Formula; Symmetry; Case; Method; Remark; Mean atomic volume [Å³ per atom]; lab value
In3VO7; R3m; -2% (0001) biaxial strain; PET-MAD-S 1.6+D3(BJ) (machine-learned potential); -; 14.3; -
AgSnSb; P3m1; +0.5% (0001) biaxial strain; vdW-DF-C09; doubtful: it relaxed to a cell whose proportions differ from the given one's by over 8%; 25.0; -
Ca3Ni8In; R3m; pressurized to 20 GPa; r2SCAN meta-GGA; -; 12.8; -
Co3Pt2Cu; C2/m; -; SevenNet-0 (machine-learned potential); -; 12.8; -
PtNi2In; I-4m2; -; r2SCAN meta-GGA; -; 14.0; -
VFe2Al; P4/mmm; -; DFT (PBEsol); -; 11.3; -
Cu5RhPt2; P3m1; -; r2SCAN meta-GGA; -; 13.1; -
monoclinic zinc tungsten oxide; -; -2% (010) biaxial strain; r2SCAN meta-GGA; -; 10.8; unstrained ZnWO4 (P2/c): volume 11.03 Å³/atom (diffraction)
Cs2CaMn2Te4; C2/m; +1.6% (010) biaxial strain; PET-OMat-S (machine-learned potential); -; 38.9; -
LaCoPbN; P4/nmm; -; N12; -; 18.4; -
ZrPtGe; Pnma; -1% (001) biaxial strain; DFT (PBEsol); -; 16.6; unstrained ZrPtGe (Pnma): volume 16.91 Å³/atom (295 K, diffraction)
Cr7Ge; Pm-3; -2% (111) biaxial strain; HSE06 hybrid DFT; -; 11.3; -